First-principles data

NaCl-type YbTe / AM05 (remark: the same as without the splitting, since it is a metal in AM05) / highest phonon at Γ with LO-TO splitting 123 cm⁻¹; vs expt.: zone-centre LO phonon = 145 cm⁻¹ (IR)
orthorhombic OsSb2 [No. 58] / PBE0 / formation energy -0.20 eV/atom; vs expt.: formation enthalpy = -22.2 kJ/mol, or -0.0767 eV/atom (powder, high-temperature direct synthesis calorimetry)
tetragonal La2O2Te [No. 139] / PBE0 / volume 22.3 Å³/atom; vs expt.: volume = 22.26 Å³/atom (diffraction)
chalcopyrite CuGaS2 [I-42d] / B3LYP / highest phonon at Γ with LO-TO splitting 378 cm⁻¹
monoclinic TiS3 [No. 11] / r2SCAN (remark: the highest of several in any direction) / LO phonon at Γ 573 cm⁻¹
spinel Cr2HgS4 / LAK / formation energy -0.82 eV/atom
cubic YbAs [No. 225] / r²SCAN+D4 / lattice constant a 5.755 Å; vs expt.: a = 5.698 Å (diffraction)
rock-salt BaO, r2SCAN-optimized structure / r²SCAN with independent particles and G0W0's gap, where absorption reaches 1 per μm / calculated optical gap 4.08 eV; vs expt.: band gap = 4.2 eV (single crystal)
hexagonal Al5Co2 [No. 194] / LAK / net magnetic moment 0.00 μB/atom
zircon-type TmPO4 / r²SCANh (remark: without LO-TO splitting) / highest zone-center phonon frequency 1087 cm-1; vs expt.: highest zone-centre phonon = 1065 cm⁻¹ (single crystal, 295 K, polarised Raman scattering)
orthorhombic Ca2Ge / r2SCAN / lattice constant a 7.648 Å / lattice constant b 4.831 Å / lattice constant c 9.004 Å; vs expt.: a = 7.734, b = 4.834, c = 9.069 Å (diffraction, on the paper's own axes)
melilite-type CdSr2Ge2OS6 / revPBE / lattice constant a 9.861 Å / lattice constant c 6.364 Å; vs expt.: a = 9.592 Å (tetragonal)